{"formula": "TeO₂", "sg": "#19", "xc": "HSE06", "calculated bandgap energy [eV]": 4.27, "observed": "TeO2 (amorphous): optical gap 3.79 eV (bulk glass)"}
{"formula": "Ti₆Fe₅In₂", "sg": "#139", "xc": "r2SCAN", "calculated bandgap energy [eV]": 0.00}
{"formula": "FeTiN₂", "sg": "#141", "xc": "r2SCAN", "calculated bandgap energy [eV]": 0.00}
{"formula": "MgWO₄·H₂O", "sg": "#15", "xc": "HSE06", "calculated bandgap energy [eV]": 6.48}
{"formula": "CsCoZr₃SiS₃", "sg": "#166", "xc": "r2SCAN", "calculated bandgap energy [eV]": 0.00}
{"formula": "AgInTe₂ chalcopyrite", "xc": "HSE06+D3", "calculated bandgap energy [eV]": 1.12, "observed": "band gap 1.03 eV"}
{"formula": "Al32AsP31", "sg": "Pm", "xc": "HSE06", "calculated bandgap energy [eV]": 1.89}
{"formula": "TmAgSe₂", "sg": "#19", "xc": "HSE06", "remark": "4f levels left out", "calculated bandgap energy [eV]": 2.05}
{"formula": "La₈PdTa₆MoO₃₂", "sg": "#1", "xc": "r2SCANh", "calculated bandgap energy [eV]": 2.55}
{"formula": "CaPoO₃", "sg": "#161", "xc": "HSE06", "calculated bandgap energy [eV]": 4.03}
{"formula": "ordered Cu₃Ta₀.₂Nb₀.₈S₄", "sg": "#81", "xc": "HSE06", "calculated bandgap energy [eV]": 2.67}
{"formula": "KYTh₂O₆", "sg": "#164", "xc": "HSE06", "calculated bandgap energy [eV]": 4.77}
{"formula": "B20 FeGe", "sg": "#198", "xc": "OFR2", "calculated bandgap energy [eV]": 0.00, "observed": "band gap 0 eV (a metal, no gap)"}
{"formula": "LiSrAlN₂", "sg": "#14", "xc": "DD-r2SCANH with spin-orbit coupling", "calculated bandgap energy [eV]": 4.14}
{"formula": "Na₂La₂V₂SiO₁₀", "sg": "#139", "xc": "r2SCAN", "calculated bandgap energy [eV]": 0.75}
{"formula": "BiMgZnO2(AsO4)", "sg": "P21/m", "xc": "DD-r2SCANH with spin-orbit coupling", "calculated bandgap energy [eV]": 5.29}
{"formula": "zinc-blende HgTe", "xc": "r2SCAN+rVV10", "calculated bandgap energy [eV]": 0.00, "observed": "band gap 0 eV (a semimetal, at an unstated temperature)"}
{"formula": "NaSr14B5N15", "sg": "P4/m", "xc": "r2SCAN", "calculated bandgap energy [eV]": 0.00}
{"formula": "LiMg₂Al₂PTe₄", "sg": "#5", "xc": "r2SCAN", "calculated bandgap energy [eV]": 2.60}
{"formula": "Ba₂Th₅S₇", "sg": "#139", "case": "no spin", "xc": "r2SCAN+rVV10", "calculated bandgap energy [eV]": 0.00}
{"formula": "Ag₃₁CuS₁₆", "sg": "#38", "xc": "HSEsol", "calculated bandgap energy [eV]": 1.93}
{"formula": "TaBr₃Cl", "sg": "#12", "xc": "HSE06", "calculated bandgap energy [eV]": 2.07}
{"formula": "InPO₄", "sg": "#31", "xc": "HSE06", "calculated bandgap energy [eV]": 4.87, "observed": "InPO4 (Cmcm): band gap 3.8 eV"}
{"formula": "Mg4InGa7Te16", "sg": "P-4", "xc": "r2SCAN", "calculated bandgap energy [eV]": 1.85}